monoclinic NbAl₆ in C2/m, monoclinic, +0.8% uniaxial strain along [001] by r²SCAN → mean atomic volume 16.4 A^3/atom
monoclinic Mg₂ZnO₃ in P2₁/m, monoclinic by rev-vdW-DF2 (remark: doubtful: it relaxed to a cell whose proportions differ from the given one's by over 8%) → mean atomic volume 11.3 A^3/atom
trigonal Zr₃TiIn₂C₂ in P3m1, trigonal by SevenNet-l3i5 (machine-learned potential) → mean atomic volume 17.9 A^3/atom
monoclinic W₂Au in C2/m, monoclinic by GGA-PBEsol → mean atomic volume 16.1 A^3/atom
HfTi2Zn2Al2 in Cm, Cm order with 70% unlike pairs by GGA-PBEsol → mean atomic volume 16.0 A^3/atom
C2H4N4 in P21/c by DFT-LDA → mean atomic volume 9.1 A^3/atom [measured: volume = 10.71 Å³/atom (200 K, diffraction)]
trigonal Hf₂TiMo₃C₂ in P3m1, trigonal by PET-OMat-S (machine-learned potential) → mean atomic volume 15.0 A^3/atom
CdCu7O8 in P3m1 by GGA-PBEsol → mean atomic volume 11.6 A^3/atom
rhombohedral Pt₂Pb₅ in R3̄m, rhombohedral by MACE-MPA-0 (machine-learned potential) → mean atomic volume 28.0 A^3/atom
tetragonal Fe₆Ga₂N in P4/mmm, tetragonal by r²SCAN (remark: doubtful) → mean atomic volume 11.7 A^3/atom
VGa2 in P6222 by GGA-PBEsol → mean atomic volume 14.6 A^3/atom
tetragonal Mo₂Au in I4/mmm, tetragonal, at 20 GPa by GGA-PBEsol → mean atomic volume 14.7 A^3/atom
monoclinic Sn₂PtS₆ in C2/m, monoclinic, -1.5% biaxial strain in the (001) plane by rev-vdW-DF2 → mean atomic volume 21.1 A^3/atom
orthorhombic Ti₃SiGe in Cmcm, orthorhombic by optPBE-vdW → mean atomic volume 16.9 A^3/atom
trigonal Pb₃MnBi₂O₉ in P3̄m1, trigonal by GGA-PBEsol → mean atomic volume 14.2 A^3/atom
rhombohedral Ag₇Zr₆F₃₁ in R3̄, rhombohedral, +0.5% uniaxial strain along [11-20] by r²SCAN → mean atomic volume 12.5 A^3/atom [measured: unstrained Ag7Zr6F31 (R-3): volume = 12.61 Å³/atom (diffraction)]
rhombohedral PbLaZnNbO₆ in R3, rhombohedral by GGA-PBEsol → mean atomic volume 12.9 A^3/atom
tetragonal Bi₂OS₂ in P4/nmm, tetragonal, at 4 GPa by r2SCAN+D3(BJ) → mean atomic volume 20.5 A^3/atom
monoclinic C₄H₅F₂NO₂ in P2₁/c, monoclinic, at 3 GPa by r2SCAN+D3(BJ) → mean atomic volume 7.8 A^3/atom [measured: C4H5F2NO2 (P21/c) at ambient pressure: volume = 9.49 Å³/atom (293 K, diffraction)]
rhombohedral CsRhS₂ in R3m, rhombohedral by BEEF-vdW → mean atomic volume 23.3 A^3/atom
rutile TaO₂ in P4₂/mnm, tetragonal, +2.25% uniaxial strain along [100] by r²SCAN → mean atomic volume 11.8 A^3/atom [measured: unstrained TaO2 (I41/a): volume = 11.31 Å³/atom (diffraction)]
Au6Sn2Bi3Sb in Amm2 by PET-MAD-S 1.6 (machine-learned potential) → mean atomic volume 24.4 A^3/atom
tetragonal MnAu₉Cu₂ in P4/mmm, tetragonal by PET-OMat-S (machine-learned potential) → mean atomic volume 16.8 A^3/atom
cubic Bi₂Os₂O₇ in Fd3̄m, cubic by r²SCAN → mean atomic volume 12.7 A^3/atom
monoclinic Ge₂Te₅ in C2/m, monoclinic by r²SCAN → mean atomic volume 33.3 A^3/atom
cubic BaCaY₄O₈ in F4̄3m, cubic by HSE → mean atomic volume 16.6 A^3/atom
hexagonal Ga₂Al₃B₃P₈ in P6̄m2, hexagonal by rev-vdW-DF2 → mean atomic volume 17.1 A^3/atom
SrBiF5 in Immm by HSE → mean atomic volume 21.4 A^3/atom
trigonal BaSrSc₄O₈ in P3̄1m, trigonal by MACE-MPA-0 (machine-learned potential) → mean atomic volume 17.2 A^3/atom
tetragonal SnGe₂C₄Si in I4̄, tetragonal by PET-OMAD-S (machine-learned potential) → mean atomic volume 12.4 A^3/atom
C6H4Br2S in P21/c by PET-MAD-S 1.6+D3(BJ) (machine-learned potential) → mean atomic volume 14.2 A^3/atom [measured: volume = 14.62 Å³/atom (173 K, diffraction)]
orthorhombic ScOBr in Pmmn, orthorhombic by rVV10 → mean atomic volume 20.5 A^3/atom [measured: volume = 20.36 Å³/atom (293 K, diffraction)]